{"formula": "orthorhombic CaPb3Se4", "sg": "Cmmm", "xc": "r2SCAN", "remark": "no self-trapped carrier was found", "self-trapped hole (STH) binding energy [eV]": 0.00}
{"formula": "tetragonal NiTh4S3", "sg": "I4/mmm", "xc": "r2SCAN+rVV10", "compression modulus [GPa]": 113}
{"formula": "A15 Ta3Au", "sg": "Pm-3n", "xc": "r2SCAN+rVV10", "rigidity modulus [GPa]": 86, "tensile modulus [GPa]": 228}
{"formula": "LaCuS2", "sg": "P21/c", "xc": "r2SCAN", "net magnetic moment μ [μ_B/atom]": 0.00}
{"formula": "orthorhombic NbMnB3", "sg": "Cmcm", "xc": "r2SCAN", "calculated bandgap energy [eV]": 0.00}
{"formula": "rhombohedral Rh4AlGe3", "sg": "R3", "xc": "r2SCAN", "volume per atom [Å3/atom]": 14.1}
{"formula": "Cu2SBr", "sg": "I-42d", "case": "(101) surface", "xc": "RPBE", "remark": "relaxed again to a c axis 9% longer than its try's", "E_ads(O) from RPBE [eV]": 1.77, "ΔE_CO* (RPBE) [eV]": -0.48, "RPBE adsorption energy difference ΔE_O − ΔE_CO [eV]": 2.26}
{"formula": "orthorhombic SrSCl", "sg": "Immm", "xc": "r2SCAN+rVV10", "formation energy [eV atom⁻¹]": -2.28}
{"formula": "triclinic Zr16O31", "sg": "P1", "case": "ISPIN = 1", "xc": "r2SCAN", "calculated density [g/cm³]": 5.75, "cohesive energy [eV atom⁻¹]": 7.49}
{"formula": "half-Heusler YNiBi", "sg": "F-43m", "case": "(310) surface, no spin", "xc": "r2SCAN+rVV10", "surface energy γ [J/m²]": 1.49}
{"formula": "(10-12) trigonal Ge2Te3 surface", "sg": "P-31m", "xc": "r2SCAN", "surface energy γ [J/m²]": 0.13}
{"formula": "hexagonal CeCuSn", "sg": "P63/mmc", "observed": "volume = 23.84 Å³/atom (diffraction)", "xc": "r2SCAN", "volume per atom [Å3/atom]": 24.4}
{"formula": "(410) orthorhombic YPd4Si2 surface", "sg": "Pnma", "xc": "RPBE", "E_ads(N) from RPBE [eV]": -0.24}
{"formula": "(110) orthorhombic NbSi surface", "sg": "Immm", "xc": "r2SCAN", "surface energy γ [J/m²]": 1.86}
{"formula": "(001) tetragonal Cu3Au4 surface", "sg": "I4/mmm", "xc": "RPBE", "remark": "relaxed again to a c axis 8% longer than its try's", "E_ads(H) from RPBE [eV]": 0.25}
{"formula": "(110) cubic Zr2MoPd surface", "sg": "Fm-3m", "xc": "the study of adsorption in HSE06 (starting from r2SCAN's structures)", "energy of adsorption of CO from the Heyd–Scuseria–Ernzerhof (HSE06) functional [eV]": -2.619}
{"formula": "monoclinic Ca4Ni3(CN)2C", "sg": "C2/m", "case": "point defect Cl_i", "xc": "r2SCAN", "remark": "for that concentration alone", "Cl binding energy (one added atom) [eV]": 1.94}
{"formula": "(011) orthorhombic CaYCuSe3 surface", "sg": "Cmcm", "xc": "r2SCAN", "surface energy γ [J/m²]": 0.49}
{"formula": "Heusler ScPd2In", "sg": "Fm-3m", "case": "point defect V_In^{0}", "xc": "r2SCAN", "total magnetic moment change ΔM upon vacancy formation [Bohr magnetons]": 0.00}
{"formula": "(001) tetragonal Zr4TaAl3 surface", "sg": "I4/mcm", "xc": "r2SCAN", "surface energy γ [J/m²]": 2.00}
{"formula": "monoclinic Ba2Bi2O5", "sg": "P21/m", "xc": "HSE06", "net magnetic moment μ [μ_B/atom]": 0.00}
{"formula": "tetragonal Y2BiO2", "sg": "I4/mmm", "xc": "r2SCAN+rVV10", "crystal elongation from the Wulff construction": 1, "ECS flatness": 1.053, "dominant facet family's share of the equilibrium crystal shape (ECS) area [%]": 38, "area-averaged γ of the equilibrium crystal shape (ECS) [J/m²]": 1.04, "E_form (5 nm NP) [eV atom⁻¹]": -2.821, "Wulff shape sphericity Ψ": 0.92}
{"formula": "orthorhombic Mg3Ni2Ga9", "sg": "Immm", "xc": "r2SCAN+rVV10", "volume per atom [Å3/atom]": 15.9}
{"formula": "(01-15) rhombohedral Li2AgIn2 surface", "sg": "R-3m", "xc": "r2SCAN", "surface energy γ [J/m²]": 0.58}